DFT results

- PuIn$_2$ [Cmmm]: HSE06 (remark: not the ground state) net spin moment 0.00 μB per atom
- NpCuSbO [P4/nmm], +3.6% shear strain between [110] and [001]: PBEsol net spin moment 0.81 μB per atom
- D03 Fe$_3$Ge, +2% biaxial strain in the (110) plane: LDA net spin moment 1.31 μB per atom [expt.: unstrained Fe3Ge (Fm-3m): saturation moment per atom = 1.323 μB (saturation magnetisation)]
- Ti$_5$Cu$_6$Al [Immm], +0.8% biaxial strain in the (010) plane: HSE06 net spin moment 0.42 μB per atom
- MnCoAl [I4mm], on the lattice of MnCoGa: r2SCAN net spin moment 1.67 μB per atom
- Co$_6$NiGe$_4$ [P3m1]: r2SCAN net spin moment 0.64 μB per atom
- Fe$_4$Ag$_3$Pt$_2$ [Imm2]: PBEsol net spin moment 1.29 μB per atom
- CoCrCaC₂ [I4̄m2], parallel spin alignment: PBEsol (remark: doubtful) net spin moment 0.07 μB per atom
- Hf$_4$Fe$_3$Co [Pmmm]: LDA net spin moment 0.00 μB per atom
- Co2PdNi9 [P4/mmm]: AM05 net spin moment 0.80 μB per atom
- CoPt$_4$ [I4/mmm]: r²SCAN+SOC net spin moment 0.60 μB per atom
- Sr$_2$Li$_2$CoO$_2$Se$_2$ [I4/mmm]: PBEsol net spin moment 0.25 μB per atom
- magnetite (Fe$_3$O$_4$) [Fd-3m], +1% uniaxial strain along [110]: PBEsol net spin moment 0.57 μB per atom [expt.: unstrained Fe3O4 (Fd-3m): saturation moment per atom = 0.6 μB (0 K)]
- Mn$_3$Sn$_2$ [Pnma], -0.75% biaxial strain in the (001) plane: HSE06 net spin moment 2.50 μB per atom
- β-Mn2V2O7 [C2/m]: MN15 net spin moment 0.91 μB per atom
- TiTaFeNi [F-43m]: LDA net spin moment 0.00 μB per atom
- SrCuO2 [Cmcm], -2% uniaxial strain along [010]: r2SCAN net spin moment 0.25 μB per atom
- Tl$_4$RuO$_4$ [C2/m]: rSCAN net spin moment 0.22 μB per atom
- Ta$_2$MnS$_2$Se$_4$ [P3m1], spins ferromagnetic: MS-B86bl net spin moment 0.40 μB per atom
- V$_5$Ru$_4$Pt [P4/mmm]: BLYP net spin moment 0.41 μB per atom
- Heusler MnCo$_2$Ge, +1.6% biaxial strain in the (001) plane: PBEsol net spin moment 1.25 μB per atom [expt.: unstrained MnCo2Ge (L21, Fm-3m): saturation moment per atom = 1.28 μB (spontaneous magnetisation at 4.2 or 5 K)]
- Co2MnGa [P4/mmm], started as P4/mmm (form 1): SCAN net spin moment 1.26 μB per atom [expt.: Co2MnGa (L2_1 full Heusler, Fm-3m): saturation moment per atom = 0.975 μB (single crystal, 50 K, vibrating sample magnetometry)]
- FrKMnF$_5$ [Pmmm], +3.6% shear strain between [001] and [100]: PBEsol net spin moment 0.00 μB per atom
- Gd2CrO6 [I-42m], on the lattice of Gd2MoO6: MVS net spin moment 1.56 μB per atom
- CuCo$_7$ [P-6m2]: BEEF-vdW net spin moment 1.42 μB per atom
- CrGaB$_2$O$_6$ [R-3], spins up-up-down: r2SCAN net spin moment 0.10 μB per atom
- FeTeCl$_7$ [P1], at 8 GPa: TASK net spin moment 0.56 μB per atom
- Co$_3$Ni$_2$ [P4/mmm]: optB88-vdW net spin moment 1.24 μB per atom [expt.: Co0.6Ni0.4 (alloy, Fm-3m): saturation moment per atom = 1.33 μB]
- FeAl$_5$ [P-62m], spins alternating (0001) planes: PBEsol net spin moment 0.00 μB per atom
- V$_2$Pd$_2$GeSi [Pmc2$_1$], on the lattice of Ta2Pd2GeSi: r²SCAN+D3(BJ)-ATM net spin moment 0.58 μB per atom
- CoNi4Ag3 [P4mm], +3% biaxial strain in the (100) plane: WC net spin moment 0.50 μB per atom
- MnCo3 [P63/mmc]: PBEsol net spin moment 0.49 μB per atom [expt.: Co0.75Mn0.25 (alloy, Fm-3m): saturation moment per atom = 0.5 μB (magnetisation)]